Calculated properties

[DFT-PBE] LiCuAg6O4 in C2, monoclinic, (010) biaxial strain, ε = +2%: volume = 15.0 Å³/atom
[DFT-PBEsol] rutile-type RhO2, +0.75% [110] uniaxial strain: volume = 10.3 Å³/atom
[PET-OMAD-S+D3(BJ) (machine-learned potential)] ZrSSe in P3m1, +2.4% uniaxial strain along [11-20]: volume = 21.8 Å³/atom
[rev-vdW-DF2] Hf3S4Se2 in P-3m1, trigonal, (0001) biaxial strain, ε = +2%: volume = 23.6 Å³/atom
[SevenNet-l3i5 (machine-learned potential)] TaNbAsP in Cm, monoclinic, -1.2% [010] uniaxial strain: volume = 16.9 Å³/atom
[PET-OMat-S+D3(BJ) (machine-learned potential)] CdI2-type MgBr2 in P-3m1: volume = 26.3 Å³/atom
[PET-OMat-S (machine-learned potential)] GdFePt in Imma, orthorhombic, (001) biaxial strain, ε = +2.4%: volume = 18.2 Å³/atom
[DFT-PBE] AgCuZn2 in P4/mmm, tetragonal: volume = 14.6 Å³/atom
[DFT-r2SCAN] YLuAl2O6 in I-42m, tetragonal: volume = 9.9 Å³/atom
[DFT-PBE] wurtzite ZnSe, (10-10) biaxial strain, ε = +1.2%: volume = 24.0 Å³/atom; vs experiment: unstrained ZnSe (P63mc): volume = 22.39 Å³/atom (diffraction)
[PET-OMat-S (machine-learned potential)] HfNb2CN2 in C2/m: volume = 11.5 Å³/atom
[DFT-PBEsol] MgZnO2 in Pmn21, orthorhombic, (001) biaxial strain, ε = +1%: volume = 12.0 Å³/atom
[PET-MAD-S 1.6 (machine-learned potential)] SiSn in P63mc, started as P63mc (form 2): volume = 27.4 Å³/atom
[MACE-MPA-0 (machine-learned potential)] PdNiGe2 in P4mm, tetragonal: volume = 14.8 Å³/atom
[DFT (LDA)] NiCu in Pm-3m, cubic: volume = 10.5 Å³/atom
[DFT-PBEsol] B2 BeCo: volume = 8.6 Å³/atom; vs experiment: volume = 8.85 Å³/atom (diffraction)
[MACE-MPA-0 (machine-learned potential)] LaPt3Ga2 in P6/mmm: volume = 18.6 Å³/atom
[PBE+D3(BJ)] Al5P4As in Imm2, orthorhombic: volume = 20.8 Å³/atom
[PET-OMat-S (machine-learned potential)] Sc2InAlN4 in Pmmm, +1.5% biaxial strain in the (001) plane: volume = 11.5 Å³/atom
[r2SCAN+D3(BJ)] beta-quartz SiO2: volume = 13.6 Å³/atom; vs experiment: volume = 13.23 Å³/atom (diffraction)
[Stillinger-Weber (force field)] CdHgSTe in R3m, rhombohedral, (0001) biaxial strain, ε = -3%: volume = 28.1 Å³/atom
[DFT-r2SCAN] rhombohedral GeSe (remark: doubtful: it relaxed to a cell whose proportions differ from the given one's by over 8%): volume = 23.7 Å³/atom; vs experiment: GeSe (Pnma): volume = 22.91 Å³/atom (diffraction)
[GFN1-xTB (tight binding)] Ga2Al4PAs5 in P3m1, trigonal: volume = 22.3 Å³/atom
[DFT-PBEsol] Ru3HgC in Pm-3m, -3% uniaxial strain along [110]: volume = 13.2 Å³/atom
[MACE-MPA-0 (machine-learned potential)] VMnFe4 in P-6m2, hexagonal: volume = 12.0 Å³/atom
[DFT-PBE] ZnPtO3 in Cmcm, orthorhombic, 2 GPa: volume = 10.6 Å³/atom
[rigid-ion Morse (force field)] GeSiO4 in I-4, tetragonal, (110) biaxial strain, ε = +1.5% (remark: doubtful): volume = 19.0 Å³/atom
[DFT-r2SCAN] BaPbTi2O6 in Pmm2, orthorhombic, (100) biaxial strain, ε = -3% (remark: doubtful: it relaxed to a cell whose proportions differ from the given one's by over 8%): volume = 12.4 Å³/atom
[DFT-r2SCAN] orthorhombic ZnSiN2, (001) biaxial strain, ε = -0.5%: volume = 10.2 Å³/atom
[DFT-r2SCAN] KSb2 in C2/m, monoclinic: volume = 38.9 Å³/atom
[DFT-PBEsol] Mg2ScPO2 in I4/mmm, tetragonal, 16 GPa: volume = 12.0 Å³/atom
[PET-OMat-S (machine-learned potential)] ScAl2N3 in Cm: volume = 11.7 Å³/atom